With r²SCAN, we obtain for BaNiZnBr6 [P312] (remark: without LO-TO splitting) a highest Γ-point phonon frequency of 184 1/cm.
Calculations on LaRhGa [C2/m] with PBEsol (remark: without LO-TO splitting) yield a highest Γ-point phonon frequency of 196 1/cm.
Calculations on Zr3S2Se4 [P-3m1] with GFN1-xTB (tight binding) (remark: doubtful: it relaxed to a cell whose proportions differ from the given one's by over 8%; without LO-TO splitting) yield a highest Γ-point phonon frequency of 272 1/cm.
Calculations on TbZnSn2 [P4/nmm] with SevenNet-0 (machine-learned potential) (remark: without LO-TO splitting) yield a highest Γ-point phonon frequency of 140 1/cm.
When Sb2Se3 (Pnma) is measured, the highest zone-centre phonon is 213 cm⁻¹ (at 300 K, by Raman spectroscopy, on a single crystal). With LDA, we obtain for orthorhombic Sb2Se3 [Pnma] (-3% biaxial strain in the (100) plane) (remark: without LO-TO splitting) a highest Γ-point phonon frequency of 218 1/cm.
With PBEsol, we obtain for AuInSn [P4_2/mmc] (remark: without LO-TO splitting) a highest Γ-point phonon frequency of 145 1/cm.
With AM05, we obtain for Rb2CdF2Cl2 [I4/mmm] (under 4.5 GPa) (remark: without LO-TO splitting) a highest Γ-point phonon frequency of 409 1/cm.
As measured, PbS (Fm-3m) has a highest zone-centre phonon of 65 cm⁻¹ (at 300 K). With PET-MAD-S 1.6 (machine-learned potential), we obtain for B1 PbS (remark: without LO-TO splitting) a highest Γ-point phonon frequency of 72 1/cm.
Calculations on ZnRh2NiC [P4/mmm] with HISS (remark: without LO-TO splitting) yield a highest Γ-point phonon frequency of 507 1/cm.
Calculations on KAgZnS2 [P2/c] (at the lattice parameters of KAgCdS2) with r²SCAN (remark: without LO-TO splitting) yield a highest Γ-point phonon frequency of 345 1/cm.
With PET-OMat-S (machine-learned potential), we obtain for ScTi2InC [P4/mmm] (remark: without LO-TO splitting) a highest Γ-point phonon frequency of 606 1/cm.
With LDA, we obtain for Li2Nb2Se3O [P3m1] (remark: without LO-TO splitting) a highest Γ-point phonon frequency of 492 1/cm.
With PBEsol, we obtain for V2Fe [Fmmm] (remark: without LO-TO splitting) a highest Γ-point phonon frequency of 282 1/cm.
Experiment gives MoTe2 (P63/mmc) a highest zone-centre phonon of 290 cm⁻¹ (micro-Raman). With rVV10, we obtain for 2H-MoTe2 [P6_3/mmc] (remark: without LO-TO splitting) a highest Γ-point phonon frequency of 273 1/cm.
With PBEsol, we obtain for MgZn3S4 [P-43m] (at the lattice parameters of Zn3CdS4) (remark: without LO-TO splitting) a highest Γ-point phonon frequency of 348 1/cm.
With LDA+SOC, we obtain for Cs2MgPbS4 [I-42m] (remark: without LO-TO splitting) a highest Γ-point phonon frequency of 334 1/cm.
Calculations on Sn3Si5 [R3m] with PBEsol (remark: without LO-TO splitting) yield a highest Γ-point phonon frequency of 447 1/cm.
Calculations on Hg3CdS2Se2 [Cmm2] with r²SCAN (remark: without LO-TO splitting) yield a highest Γ-point phonon frequency of 261 1/cm.
Calculations on NiCo2SiGe [P-6m2] with PET-OMat-S (machine-learned potential) (remark: without LO-TO splitting) yield a highest Γ-point phonon frequency of 457 1/cm.
With HSE06+D3(BJ), we obtain for TiSnS2Se2 [P-3m1] (at the lattice parameters of TiPtS2Se2) (remark: without LO-TO splitting) a highest Γ-point phonon frequency of 372 1/cm.
Calculations on Na2ThAs2 [P-3m1] with r²SCAN (remark: without LO-TO splitting) yield a highest Γ-point phonon frequency of 199 1/cm.
With PET-OMat-S (machine-learned potential), we obtain for Sc2Ru3Ni [R-3m] (remark: without LO-TO splitting) a highest Γ-point phonon frequency of 308 1/cm.
Calculations on La6Cu2SiGeSe14 [P3] (-3.6% strain along [1-100], no Poisson relaxation) with r²SCAN (remark: without LO-TO splitting) yield a highest Γ-point phonon frequency of 439 1/cm.
With PET-OMat-S (machine-learned potential), we obtain for Fe4Al3 [I4/mmm] (+4.5% strain along [001], no Poisson relaxation) (remark: without LO-TO splitting) a highest Γ-point phonon frequency of 327 1/cm.
Calculations on HfSnO4 [P21/c] with r²SCAN (remark: without LO-TO splitting) yield a highest Γ-point phonon frequency of 779 1/cm.
Calculations on Rh2In2Sn [P-3m1] (-3% biaxial strain in the (0001) plane) with HSE06 (remark: without LO-TO splitting) yield a highest Γ-point phonon frequency of 226 1/cm.
With GFN1-xTB (tight binding), we obtain for In2Ga3AlP6 [Pmm2] (remark: without LO-TO splitting) a highest Γ-point phonon frequency of 400 1/cm.
With HISS, we obtain for CaMnF6 [R-3] (remark: without LO-TO splitting) a highest Γ-point phonon frequency of 677 1/cm.
Calculations on NiZnAs [P4/nmm] with SevenNet-l3i5 (machine-learned potential) (remark: without LO-TO splitting) yield a highest Γ-point phonon frequency of 258 1/cm.
When MoSSe (Janus 2H-type monolayer, P3m1) is measured, the highest zone-centre phonon is 441 cm⁻¹ (monolayer, 298 K, Raman). With CHGNet 0.3.0+D3(BJ) (machine-learned potential), we obtain for MoSSe [Cm] (+1.5% biaxial strain parallel to (100)) (remark: without LO-TO splitting) a highest Γ-point phonon frequency of 389 1/cm.
Calculations on Y4AsSbBi2 [P2/m] (at the lattice parameters of Sc4AsSbBi2) with PET-MAD-S 1.6 (machine-learned potential) (remark: without LO-TO splitting) yield a highest Γ-point phonon frequency of 229 1/cm.
Measurements on HgI2 (red, P42/nmc) at ambient pressure find a highest zone-centre phonon of 144 cm⁻¹ (single crystal, B1g mode; some weaker modes not observed, Raman). With PBEsol+D3(BJ), we obtain for yellow HgI2 [Cmc2_1] (under 1 GPa) (remark: doubtful; without LO-TO splitting) a highest Γ-point phonon frequency of 141 1/cm.